Computed values

crystal; space group; case; functional; result; measured
nickel diselenide; #12; +1.2% isotropic strain within the (001) plane; r2SCAN meta-GGA; "lattice constant a 18.52 Å; lattice constant b 3.624 Å; lattice constant c 4.862 Å; density 6.616 g/cm³; mean distance to the nearest neighbour 2.411 Å; shortest distance from Ni to its first shell of neighbours 2.397 Å"; unstrained NiSe2 (Pa-3): density = 6.7948 g/cm³ (300 K)
Sc4ZrO; #15; -; r2SCAN meta-GGA; "lattice constant a 14.33 Å; lattice constant b 5.695 Å; lattice constant c 6.076 Å; density 3.982 g/cm³; mean distance to the nearest neighbour 2.389 Å; β of the conventional cell 105.1 °"; -
Ga2AlB2N5; #160; -; r2SCAN meta-GGA; "lattice constant a 2.944 Å; lattice constant c 36.09 Å; density 4.745 g/cm³; mean distance to the nearest neighbour 1.698 Å; shortest distance from N to its first shell of neighbours 1.499 Å; longest distance from N to its first shell of neighbours 1.932 Å"; -
1T-palladium diselenide; -; +2% uniaxial deformation along [1-100]; r2SCAN meta-GGA; "lattice constant a 3.810 Å; lattice constant c 4.979 Å; density 7.111 g/cm³; mean distance to the nearest neighbour 2.528 Å; shortest distance from Se to its first shell of neighbours 2.528 Å; longest distance from Se to its first shell of neighbours 2.546 Å"; unstrained PdSe2 (distorted pyrite-type orthorhombic, Pbca): density = 6.77 g/cm³
ordered Zr0.25Ti0.75O2; #6; -2.4% uniaxial deformation along [010]; r2SCAN meta-GGA; "lattice constant a 4.993 Å; lattice constant b 2.977 Å; lattice constant c 9.631 Å; density 4.210 g/cm³; mean distance to the nearest neighbour 1.930 Å; shortest distance from Ti to its first shell of neighbours 1.879 Å"; -
V2Cr3; I4/mmm; -2% biaxial strain in the (001) plane; r2SCAN meta-GGA; "lattice constant a 2.817 Å; lattice constant c 14.65 Å; density 7.365 g/cm³; mean distance to the nearest neighbour 2.445 Å; shortest distance from V to its first shell of neighbours 2.469 Å; longest distance from V to its first shell of neighbours 2.918 Å"; -
Hf4Nb4Mo; #139; -; r2SCAN meta-GGA; "lattice constant a 10.21 Å; lattice constant c 3.346 Å; density 11.24 g/cm³; mean distance to the nearest neighbour 2.807 Å; shortest distance from Mo to its first shell of neighbours 2.818 Å; longest distance from Mo to its first shell of neighbours 2.818 Å"; -
MgHg5Te6; #156; +1% uniaxial deformation along [11-20]; r2SCAN meta-GGA; "lattice constant a 4.628 Å; lattice constant c 22.75 Å; density 7.002 g/cm³; mean distance to the nearest neighbour 2.837 Å; shortest distance from Mg to its first shell of neighbours 2.807 Å; longest distance from Mg to its first shell of neighbours 2.816 Å"; -
NbW4Mo5; #123; +1% uniaxial deformation along [001]; r2SCAN meta-GGA; "lattice constant a 3.165 Å; lattice constant c 16.04 Å; density 13.52 g/cm³; mean distance to the nearest neighbour 2.745 Å; shortest distance from W to its first shell of neighbours 2.735 Å; longest distance from W to its first shell of neighbours 2.755 Å"; -
C5FeO5; #15; -; HSE06+D3; "lattice constant a 11.73 Å; lattice constant b 6.743 Å; lattice constant c 9.303 Å; density 1.860 g/cm³; mean distance to the nearest neighbour 1.202 Å; β of the conventional cell 108.1 °"; a = 11.71, b = 6.8, c = 9.28 Å (X-ray diffraction, on the paper's own axes)
YGe3; Cmcm; +1% biaxial strain in the (100) plane; r2SCAN meta-GGA; "lattice constant a 3.987 Å; lattice constant b 21.29 Å; lattice constant c 3.943 Å; density 6.087 g/cm³; mean distance to the nearest neighbour 2.618 Å; shortest distance from Y to its first shell of neighbours 2.980 Å"; -
Sc5Sb4Se; #87; -; r2SCAN meta-GGA; "lattice constant a 9.176 Å; lattice constant c 5.828 Å; density 5.352 g/cm³; mean distance to the nearest neighbour 2.868 Å; shortest distance from Sc to its first shell of neighbours 2.836 Å; longest distance from Sc to its first shell of neighbours 2.938 Å"; -